Calculated properties

Calculations on CaAu4P2 (R-3m, rhombohedral) with MACE-MPA-0 (machine-learned potential) yield an elastic constant C44 of 10.25 GPa, a Poisson's ratio (Hill average) of 0.453, a longitudinal speed of sound in a polycrystal of 2.543 km/s, a transverse speed of sound in a polycrystal of 0.745 km/s and an elastic Debye temperature of 94.11 K.
Calculations on Sn3Pt2S8Se2 (P3m1, trigonal) (uniaxial ε_[11-20] = -1.5%, ε_⊥ = 0) with r2SCAN+D3(BJ) yield an energy relative to the unstrained cell of 2.428 meV/atom and a uniaxial stress, positive in tension of -2.416 GPa.
With PET-MAD-S 1.6+D3(BJ) (machine-learned potential), we obtain for Ba2LaNbO6 (C2/m, monoclinic) (+2% axial strain in the [010] direction) an energy relative to the unstrained cell of 2.657 meV/atom and a uniaxial stress, positive in tension of 2.659 GPa.
With r2SCAN+D4, we obtain for Rb4SeTe (R-3m) a mean electron mass of 0.32 m_e.
Calculations on KSbSe2 (C2/c) with r2SCAN+rVV10 yield a calculated smallest direct gap of 1.567 eV.
When unstrained BeO (P42/mnm) is measured, the volume is 6.97 Å³/atom (diffraction). With MACE-MPA-0 (machine-learned potential), we obtain for beta-BeO (+3% equibiaxial strain in (110)) a volume of 7.5 Å³/atom.
With rMS-RPBEl, we obtain for SnSiO4 (Pnc2, orthorhombic) (remark: doubtful) a hole mass (harmonic mean over directions) of 1.991 m_e.
Calculations on MnHgS2 (P3m1, trigonal) (with the lattice vectors of CdHgS2) with LDA yield a net moment of 1.25 μB/atom.